Computed values

We ran r2SCAN on F at the O position (F_O) (3-fold site) in Sr2HfSnO6 in C2/m (with 4.17% fluorine) and found that its unit-cell edge length a is 10.04 Å, its cell parameter along the b axis is 5.779 Å, its unit-cell parameter c is 5.805 Å, its ⟨dNN⟩ (dopant site, 2-fold coordination) is 2.275 Å and its per-atom volume change ΔV/V0 is 1.987 %.

When W3MoS8 in P-6m2 is calculated with r²SCAN+D3(BJ), the unit-cell edge length a is 3.168 Å and the unit-cell parameter c is 24.79 Å.

When BaSe2 in C2/c is calculated with LDA, the unit-cell edge length a is 9.424 Å, the cell parameter along the b axis is 4.793 Å, the unit-cell parameter c is 9.130 Å, the volumetric mass density is 5.321 g/cc, the mean NN distance is 2.692 Å and the average distance from Se to the nearest atom is 2.446 Å. In the lab, it shows a = 9.82, b = 4.929, c = 9.335 Å (powder, Guinier X-ray diffraction, on the paper's own axes) and a density of 4.94 g/cm³ (ThC2 type, X-ray diffraction).

We ran PBE+D3(BJ) on Cl at the S position (Cl_S) (next to 3 Ta) in TaWS2Se2 in P3m1 (substituted fraction x = 1/8) and found that its unit-cell edge length a is 3.285 Å, its unit-cell parameter c is 12.42 Å, its ⟨dNN⟩ (dopant site, 3-fold coordination) is 2.554 Å and its per-atom volume change ΔV/V0 is 0.346 %.

When Cd at the Sc position (Cd_Sc) in TlScS2 in P6_3/mmc (1-in-8 doping, with +1% equibiaxial strain parallel to (0001)) is calculated with PBEsol, the unit-cell edge length a is 3.766 Å, the unit-cell parameter c is 14.54 Å, the ⟨dNN⟩ (dopant site, 6-fold coordination) is 2.670 Å and the per-atom volume change ΔV/V0 is -0.669 %.

When Bi at the Nb position (Bi_Nb) in WC-type NbN (with 12.5% bismuth) is calculated with PBEsol, the unit-cell edge length a is 2.980 Å, the unit-cell parameter c is 2.921 Å, the ⟨dNN⟩ (dopant site, 6-fold coordination) is 2.424 Å and the per-atom volume change ΔV/V0 is 5.405 %.

When TaMoSSe3 in P3m1 is calculated with PBE+D3(BJ), the unit-cell edge length a is 3.319 Å and the unit-cell parameter c is 12.50 Å.

When Al2AsBi in P3m1 is calculated with PBE, the unit-cell edge length a is 4.281 Å, the unit-cell parameter c is 7.073 Å, the volumetric mass density is 4.997 g/cc, the mean NN distance is 2.567 Å and the smallest interatomic separation is 2.499 Å.

When 1T-TiSe2 in P-3m1 is calculated with PBE+D3(BJ), the unit-cell edge length a is 3.481 Å, the unit-cell parameter c is 5.850 Å, the volumetric mass density is 5.568 g/cc, the mean NN distance is 2.541 Å and the avg. interlayer spacing is 5.849 Å. Measurements on TiSe2 (P-3m1) find a = 3.54, c = 6.01 Å (1T) and a density of 5.26 g/cm³ (hexagonal).

We ran PBEsol on InGa2As3 in Imm2 and found that its unit-cell edge length a is 4.112 Å, its cell parameter along the b axis is 12.33 Å, its unit-cell parameter c is 5.821 Å, its volumetric mass density is 5.389 g/cc, its mean NN distance is 2.487 Å and its smallest interatomic separation is 2.463 Å.

We ran r2SCAN on CdZnSeTe in P1 and found that its unit-cell edge length a is 4.318 Å, its cell parameter along the b axis is 7.497 Å and its unit-cell parameter c is 11.49 Å.

We ran r2SCAN on Hg at the In position (Hg_In) in Ag6InSn in P4/mmm (substituted fraction x = 1/4) and found that its unit-cell edge length a is 5.977 Å, its unit-cell parameter c is 4.163 Å, its ⟨dNN⟩ (dopant site, 12-fold coordination) is 2.976 Å and its per-atom volume change ΔV/V0 is -0.085 %.

When C at the N position (C_N) (next to 1 Ga, 2 Mg and 1 Sn) in MgScGaSnN4 in Pm (+3.6% biaxial strain in the (100) plane (indexed on the ordered cell), 1 in 16) is calculated with PBEsol, the unit-cell edge length a is 5.198 Å, the cell parameter along the b axis is 3.491 Å, the unit-cell parameter c is 6.116 Å, the ⟨dNN⟩ (dopant site, 4-fold coordination) is 2.106 Å and the per-atom volume change ΔV/V0 is 1.348 %.

When Sn substituting for Zn (site 2 of 2) in MgZn4O5 in I4/mmm (1 in 20) is calculated with r2SCAN, the unit-cell edge length a is 3.035 Å, the unit-cell parameter c is 21.56 Å, the ⟨dNN⟩ (dopant site, 6-fold coordination) is 2.314 Å and the per-atom volume change ΔV/V0 is 2.961 %.

When InGaSe2 in P3m1 is calculated with PBE+D3(BJ), the unit-cell edge length a is 3.896 Å and the unit-cell parameter c is 32.82 Å.

We ran r2SCAN on Sc3BIn in R-3m and found that its unit-cell edge length a is 6.622 Å and its unit-cell parameter c is 8.102 Å.

We ran PBEsol on LiBSiO4 in I-4 and found that its unit-cell edge length a is 4.407 Å and its unit-cell parameter c is 6.837 Å. Experimentally, it has a = 4.399, c = 6.837 Å.

When Zn at the Ga position (Zn_Ga) in A15 Mo3Ga (with 25% zinc) is calculated with r2SCAN, the unit-cell edge length a is 4.941 Å, the ⟨dNN⟩ (dopant site, 12-fold coordination) is 2.757 Å and the per-atom volume change ΔV/V0 is -0.085 %.

We ran PBEsol on TaNbN2 in P-3m1 and found that its unit-cell edge length a is 2.951 Å and its unit-cell parameter c is 11.08 Å.

We ran PBE on TaSnS2 in P6_3/mmc and found that its unit-cell edge length a is 3.340 Å and its unit-cell parameter c is 17.69 Å. As measured, it has a = 3.307, c = 17.44 Å (neutron powder diffraction).

When Cd5BeS3Se3 in P3m1 is calculated with r2SCAN, the unit-cell edge length a is 4.126 Å and the unit-cell parameter c is 20.46 Å.

We ran PBE on Mg substituting for Au in Li2AuP in P63/mmc (25% Mg) and found that its unit-cell edge length a is 4.292 Å, its unit-cell parameter c is 7.908 Å, its ⟨dNN⟩ (dopant site, 3-fold coordination) is 2.583 Å and its per-atom volume change ΔV/V0 is 1.448 %.

We ran PBEsol on ZrTa2C3 in I4/mmm and found that its unit-cell edge length a is 3.190 Å, its unit-cell parameter c is 13.52 Å, its volumetric mass density is 11.81 g/cc, its mean NN distance is 2.229 Å and its smallest interatomic separation is 2.217 Å.

When hexagonal Na3Bi in P6_3/mmc is calculated with r2SCAN, the unit-cell edge length a is 6.969 Å, the unit-cell parameter c is 5.601 Å, the volumetric mass density is 3.919 g/cc, the mean NN distance is 3.190 Å and the smallest interatomic separation is 3.141 Å. Experiment gives it a = 5.459 Å (Na3As type) and a density of 3.7 g/cm³ (X-ray density).